Calculated properties

Q: What does SevenNet-0+D3(BJ) (machine-learned potential) give for GdGaAl2O6 (Cm)?
A: The volume is 11.4 Å³/atom.

Task: estimate the PBE result for Ag2CoBi (Fm-3m).
Answer: volume 19.4 Å³/atom

Q: What does LDA give for HfSTe (P63mc)?
A: The volume is 24.4 Å³/atom.

Task: estimate the PBE result for inverse trirutile Cr2TeO6 (remark: not the ground state).
Answer: volume 10.7 Å³/atom
Experimentally, Cr2TeO6 (P42/mnm) has a volume of 10.35 Å³/atom (diffraction).

Task: estimate the r2SCAN result for the barium zirconium tin oxide Ba3Zr2SnO9 (P4/mmm) (at 3 gigapascals).
Answer: volume 14.4 Å³/atom

Q: What does PBE+D3(BJ) give for Ti2N2ClBr (Pmm2) (ε_biax = -0.75% in the (001) plane)?
A: The volume is 17.1 Å³/atom.

Q: What does PBEsol give for CrN (I4/mmm) (+1.2% biaxial strain in the (100) plane)?
A: The volume is 8.6 Å³/atom.
In the lab, unstrained CrN (Fm-3m) shows a volume of 8.92 Å³/atom (diffraction).

Task: estimate the MACE-MPA-0 (machine-learned potential) result for NiRh2 (I4/mmm).
Answer: volume 13.3 Å³/atom

Q: What does LDA give for argutite (GeO2) (ε_[001] = +0.75%, uniaxial)?
A: The volume is 9.1 Å³/atom.
In the lab, unstrained GeO2 (P42/mnm) shows a volume of 9.20 Å³/atom (diffraction).

Q: What does PBEsol give for the niobium tungsten molybdenum silicide NbW2Mo2Si10 (Fmmm)?
A: The volume is 13.5 Å³/atom.

Task: estimate the PET-OMat-S (machine-learned potential) result for Ag4SrPSb (R3m) (ε_biax = -1% in the (0001) plane).
Answer: volume 21.9 Å³/atom

Task: estimate the PBEsol result for La2Li3Ag (R-3m).
Answer: volume 23.0 Å³/atom

Task: estimate the MACE-MPA-0 (machine-learned potential) result for Cd2SSe (R3m).
Answer: volume 28.2 Å³/atom

Q: What does rev-vdW-DF2 give for Ge2BiSbTe5 (P3m1)?
A: The volume is 30.7 Å³/atom.

Q: What does PBEsol give for In6SbAs5 (P3m1) (ε_[0001] = -2%, uniaxial)?
A: The volume is 28.9 Å³/atom.

Task: estimate the LDA result for CuGaO2 (R3m) (+1.2% biaxial strain in the (10-10) plane).
Answer: volume 11.5 Å³/atom
When unstrained CuGaO2 (R-3m) is measured, the volume is 11.32 Å³/atom (diffraction).

Task: estimate the PET-OMAD-S (machine-learned potential) result for the Ti-V-Co compound TiVCo2 (Pmm2) (ε_biax = +2.4% in the (001) plane).
Answer: volume 12.2 Å³/atom

Q: What does MACE-MPA-0 (machine-learned potential) give for the Nb-Mo compound Nb2Mo3 (C2/m) (ε_[100] = +1%, uniaxial)?
A: The volume is 16.6 Å³/atom.

Task: estimate the GFN1-xTB (tight binding) result for the indium gallium nitride In3Ga2N5 (Cm) (ε_[010] = -0.75%, uniaxial).
Answer: volume 15.3 Å³/atom

Q: What does GFN1-xTB (tight binding) give for Sn5Si7 (P3m1) (+0.8% biaxial strain in the (10-10) plane)?
A: The volume is 26.3 Å³/atom.

Task: estimate the MACE-MPA-0 (machine-learned potential) result for Pt5Ni3 (Cmm2) (-1% biaxial strain in the (100) plane).
Answer: volume 14.0 Å³/atom

Task: estimate the PBE result for the scandium bismuth iron oxide ScBi2FeO6 (R3) (ε_biax = +1% in the (0001) plane).
Answer: volume 13.8 Å³/atom

Task: estimate the PBEsol result for Li6S2HCl (C2) (remark: doubtful).
Answer: volume 17.0 Å³/atom

Task: estimate the PBEsol result for Zr2AsO (R-3m) (at 7.5 gigapascals).
Answer: volume 15.0 Å³/atom